## copper(II) selenate in Cmcm, No. 63
DFT (PBEsol) results
net magnetic moment: 0.17 μB/atom

## scandium monosulfide in Fm-3m, No. 225, in the LaS lattice
PET-OMat-S (machine-learned potential) results
elastic constant C11: 7.01 GPa
elastic constant C12: 11.77 GPa
elastic constant C44: 20.53 GPa

## ordered CoGe0.4Si0.6 in P4/mmm, No. 123, biaxial ε_∥ = -0.5%, (001) plane
DFT (PBE) results
volume: 11.5 Å³/atom

## Cd2MnO4 in Fmmm, at 5 GPa
DFT (PBEsol) results
volume: 10.9 Å³/atom

## Cd5S2SeTe2 in I-4m2, No. 119, +1.2% strain applied along the [001] axis
SevenNet-l3i5 (machine-learned potential) results
energy relative to the unstrained cell: 0.307 meV/atom
uniaxial stress, positive in tension: 0.271 GPa

## Hf2ZrTaO8 in Pmm2, No. 25, (001) plane strained biaxially by +1%, remaining dimensions unchanged
revTPSS results
calculated band gap: 0.00 eV

## In5PAs3Sb in Cm
GFN1-xTB (tight binding) results
remark: without LO-TO splitting
highest zone-center phonon frequency: 327 cm-1

## Pd2TeSeS2, freestanding sheet, biaxial in-plane strain ε = +2%
r2SCAN meta-GGA results
calculated smallest direct gap: 1.612 eV

## Zn2SnGeO6 in R3, No. 146, (0001) plane strained biaxially by +2.25%, remaining dimensions unchanged
rigid-ion Morse (force field) results
energy relative to the unstrained cell: 14.33 meV/atom
mean in-plane stress, positive in tension: 9.236 GPa

## Fe3PdNi2 in C2/m, No. 12
PET-OMat-S (machine-learned potential) results
formation energy: 0.01 eV/atom

## WTiSi2 in P-6m2, No. 187
r2SCAN meta-GGA results
remark: without LO-TO splitting
highest zone-center phonon frequency: 425 cm-1

## KNaH2O2 in Pm, No. 6
PBE+D3 results
remark: doubtful
hole mass (harmonic mean over directions): 1.637 m_e

## In4Al2As5Sb in Cm, No. 8, biaxial ε_∥ = -2%, (100) plane
DFT (PBEsol) results
energy relative to the unstrained cell: 8.376 meV/atom
mean in-plane stress, positive in tension: -2.348 GPa

## FeSnN2 in P3m1, No. 156
DFT-LDA results
calculated band gap: 0.00 eV

## TiW in Pm-3m, No. 221, biaxial ε_∥ = +1%, (001) plane
EAM (force field) results
energy relative to the unstrained cell: 3.174 meV/atom
mean in-plane stress, positive in tension: 3.063 GPa

## Nb2CSi in Pmmn
rev-vdW-DF2 results
remark: doubtful: it includes the strain energy of another functional's geometry
formation energy: -0.38 eV/atom

## Ag2TaNbO6 in R3, No. 146
DFT (PBEsol) results
remark: doubtful: it includes the strain energy of another functional's geometry
formation energy: -2.04 eV/atom

## Y3In3AlGaN8 in Cm, No. 8, +2.4% strain applied along the [001] axis
DFT-LDA results
mean electron effective mass: 0.18 m_e

## ordered In0.5Ga1.5O3 in Cm, No. 8, (010) plane strained biaxially by -3%, remaining dimensions unchanged
PET-OMat-S (machine-learned potential) results
energy relative to the unstrained cell: 23.38 meV/atom
mean in-plane stress, positive in tension: -10.96 GPa

## RbNa5S6 in Amm2, No. 38, biaxial ε_∥ = +1.5%, (010) plane
WC results
calculated band gap: 0.68 eV

## Li4SnS3O in Cmc21, No. 36
SevenNet-l3i5 (machine-learned potential) results
remark: without LO-TO splitting
highest zone-center phonon frequency: 519 cm-1

## orthorhombic lanthanum indate in Pnma, No. 62
DFT (PBE) results
mean electron effective mass: 0.48 m_e

## cubic perovskite yttrium orthoaluminate
DFT (PBEsol) results
lowest optical phonon at the zone centre (negative if imaginary): -83.89 cm⁻¹
mean electronic relative permittivity: 4.682
experimental value: YAlO3 (orthorhombic distorted perovskite (Pbnm), Pnma): electronic permittivity = 3.625 (single crystal, along b, 300 K, spectroscopic ellipsometry)

## Ga6Se5S in Cm, No. 8
r2SCAN+D4 results
remark: doubtful: it includes the strain energy of another functional's geometry
formation energy: -0.70 eV/atom